[hybrid DFT (HSE06)] orthorhombic Sr(N3)2 (space group Fddd, No. 70): cell volume per atom = 15.2 Å³ per atom
[r2SCAN, corrected for spin-orbit coupling] ottemannite Sn2S3 (space group Pnma): ΔEf = -0.48 eV per atom [measured: formation enthalpy = -263.59 kJ/mol, or -0.54639 eV/atom (298 K)]
[PBE+D3] rhombohedral KBO2 (space group R-3c, No. 167): cell volume per atom = 14.3 Å³ per atom [measured: volume = 14.37 Å³/atom (diffraction)]
[PET-OMATPES (a learned potential that was trained on r2SCAN), at its own relaxed structure and not DFT's] orthorhombic As2O5: cell volume per atom = 12.3 Å³ per atom [measured: volume = 12.07 Å³/atom (diffraction)]
[revPBE] Ba2V4Te3O18 (space group C2/c) (remark: it relaxed far from the starting structure): unit cell dimension a = 21.099 Å, b-axis lattice constant = 6.022 Å, lattice parameter c = 15.311 Å, beta = 100.48 deg
[optB88-vdW] cubic CdO (space group Fm-3m, No. 225): calculated Eg = 0.00 eV [measured: band gap = 0.84 eV (rocksalt, 300 K, indirect)]
[PBE0] LiH (space group Fm-3m): ΔEf = -0.46 eV per atom [measured: formation enthalpy = -21.67 kcal/mol (NaCl type)]
[HSEsol] zircon-type GdVO4: aggregate shear modulus = 50.8 GPa, polycrystalline Young's modulus E = 136 GPa, isotropic Poisson ratio ν = 0.339, C11 = 252 GPa, C12 = 46.9 GPa, C13 = 89.2 GPa
[optB88-vdW] Ca4LaO(BO3)3 (space group Cm): ΔEf = -3.25 eV per atom
[BEEF-vdW] FeAl (space group Pm-3m): site-resolved spin magnetic moment of Fe = 1.34 μ_B [measured: ordered moment = 0 μB (for Fe)]
[PBE0] ferroelectric LiTaO3: ΔEf = -2.82 eV per atom [measured: formation enthalpy = -1419.2 kJ/mol, or -2.9418 eV/atom (hexagonal, 298 K)]
[PBE0] oldhamite (CaS): ε∞ = 4.40
[revPBE] bcc Ta: longitudinal velocity of sound = 4.12 km s⁻¹, vT = 1.98 km s⁻¹, Debye temp. = 250 K [measured: longitudinal speed of sound = 4240 m/s (bcc (A2)), transverse speed of sound = 2 km/s (293 K), Debye temperature = 240 K (bcc)]
[PBE+D3] rocksalt YbAs: aggregate shear modulus = 32.9 GPa, polycrystalline Young's modulus E = 84.4 GPa, isotropic Poisson ratio ν = 0.282, C11 = 169 GPa, C12 = 12.0 GPa, C13 = 12.0 GPa [measured: C11 = 250.5 GPa (NaCl structure, single crystal, Brillouin scattering), C12 = 147.8 GPa (NaCl structure, single crystal, Brillouin scattering)]
[r2SCAN+rVV10] CeRhIn5 (space group P4/mmm): aggregate shear modulus = 46.4 GPa, polycrystalline Young's modulus E = 116 GPa, isotropic Poisson ratio ν = 0.253, C11 = 146 GPa, C12 = 38.4 GPa, C13 = 50.1 GPa [measured: C11 = 146.7 GPa (tetragonal HoCoGa5 type, single crystal, 300 K, resonant ultrasound spectroscopy), C12 = 45.8 GPa (tetragonal HoCoGa5 type, single crystal, 300 K, resonant ultrasound spectroscopy), C13 = 54 GPa (tetragonal HoCoGa5 type, single crystal, 300 K, resonant ultrasound spectroscopy)]
[BEEF-vdW] skutterudite CeFe4P12: unit cell dimension a = 7.799 Å [measured: a = 7.791 Å (single crystal, 300 K, synchrotron X-ray azimuthal scan)]
[RPBE] tetragonal Cs2PdSe8 (space group I4_1/acd, No. 142): ΔEf = -0.49 eV per atom
[SCAN] orthorhombic In4Te3 (space group Pnnm, No. 58): cell volume per atom = 32.9 Å³ per atom [measured: volume = 31.62 Å³/atom (diffraction)]
[revPBE] monoclinic BaGa2Ge2O8 (space group P2_1/c, No. 14): static k value = 8.4 [measured: static permittivity = 7 (P21/a, ceramic, at ~13 GHz, 98% dense)]
[revPBE] half-Heusler DyNiSb: unit cell dimension a = 6.397 Å [measured: a = 6.298 Å (MgAgAs type (half-Heusler))]
[r2SCAN+rVV10] cubic BaSnO3 (space group Pm-3m, No. 221): ΔEf = -2.56 eV per atom
[r2SCAN+D3] cubic LaB6 (space group Pm-3m, No. 221): ΔEf = -0.64 eV per atom [measured: formation enthalpy = -400.4 kJ/mol, or -0.5928 eV/atom (298 K, solution calorimetry in Pt)]
[RPBE] ThMn12-type TiBe12: ΔEf = -0.14 eV per atom
[OFR2] tetragonal Ru2Ge3: unit cell dimension a = 5.716 Å, lattice parameter c = 9.247 Å [measured: a = 5.709 Å (tetragonal Ru2Si3 type, x-ray diffraction)]